[PBEsol+U] Li₂MnF₅ [C2/c], uniaxial strain ∥ [010]: +2%, transverse dimensions constant (remark: not the ground state): net magnetic moment = 0.5 μB per atom
[r²SCAN+D3(BJ)] TiSnS₄ [Cm], biaxially strained by -3% in the (100) plane, cell otherwise fixed: mean distance to the nearest neighbour = 2.441 Å, shortest distance from S to its first shell of neighbours = 2.405 Å, longest distance from S to its first shell of neighbours = 2.574 Å
[SevenNet-l3i5 (machine-learned potential)] RbLaSn₂O₆ [P4/mmm]: lowest optical phonon at the zone centre (negative if imaginary) = 28.35 cm⁻¹
[r²SCAN] NbSi₂C₃ [I4̄m2], -3% uniaxial deformation along [001]: density of states within about 0.2 eV of the Fermi level = 0.409 states/eV per atom, energy relative to the unstrained cell = 6.938 meV/atom, uniaxial stress, positive in tension = -5.912 GPa
[r²SCAN+D3(BJ)] Cs₂CaH₂Cl₂ [P4/mmm] (remark: doubtful): hole mass (harmonic mean over directions) = 3.586 m_e
[GGA-PBE] RbCaClI2 [P4/mmm], at 4 GPa: lattice constant a = 5.920 Å, lattice constant c = 5.109 Å, density = 3.848 g/cm³, mean distance to the nearest neighbour = 2.988 Å, mean distance from the Ca site to its 2 nearest neighbours = 2.554 Å
[r²SCAN] SnBi [I4̄m2], biaxial ε_∥ = +3.6%, (100) plane: volume = 32 Å³ per atom
[GGA-PBE] Ta₃FeS₆ [P6₃22], treated as non-magnetic: volume = 17 Å³ per atom
[GGA-PBE] Pt2Si [I4/mmm], +1.6% biaxial strain in the (110) plane: lattice constant a = 3.984 Å, lattice constant c = 6.116 Å, density = 14.31 g/cm³, mean distance to the nearest neighbour = 2.511 Å, shortest distance from Si to its first shell of neighbours = 2.511 Å, longest distance from Si to its first shell of neighbours = 2.511 Å [measured: unstrained Pt2Si (ZrH2 type, I4/mmm): a = 3.93, c = 5.92 Å; unstrained Pt2Si (α, ZrH2 type, I4/mmm): density = 15.196 g/cm³ (at 34 at.% Si, X-ray density)]
[GGA-PBEsol] PbCdTe₂ [P4/mmm]: density = 7.902 g/cm³, mean distance to the nearest neighbour = 3.107 Å, lattice constant a = 4.409 Å, lattice constant c = 6.215 Å, mean distance from the Te site to its 6 nearest neighbours = 3.114 Å
[rVV10] WZrSTe3 [P3m1]: theoretical band gap = 0.0 eV
[r²SCAN] HfO2 [Pca21]: theoretical smallest direct gap = 5.060 eV [measured: HfO2 (monoclinic, P21/c): smallest direct gap = 5.61 eV (powder, 300 K, diffuse reflectance)]
[rSCAN] ordered K₁.₅Na₀.₅SO₄ [P3̄m1], biaxial ε_∥ = +1.2%, (101̄0) plane (remark: doubtful): hole mass (harmonic mean over directions) = 4.822 m_e
[GGA-PBE] Co₃Ag [Pmmm]: density of states within about 0.2 eV of the Fermi level = 1.089 states/eV per atom, mean Fermi velocity = 2.778 10⁵ m/s, spin polarisation near the Fermi level = -71.50 %, largest spin moment on one atom = 1.708 μB
[MACE-MPA-0 (machine-learned potential)] Y₂Sc₂GaN₅ [R3m] (remark: without LO-TO splitting): highest zone-center phonon frequency = 593 cm⁻¹
[HSE06@PBE] InSe, sheet, -0.8% uniaxial strain in its plane, at right angles to a shortest lattice vector: electron affinity = 4.3 eV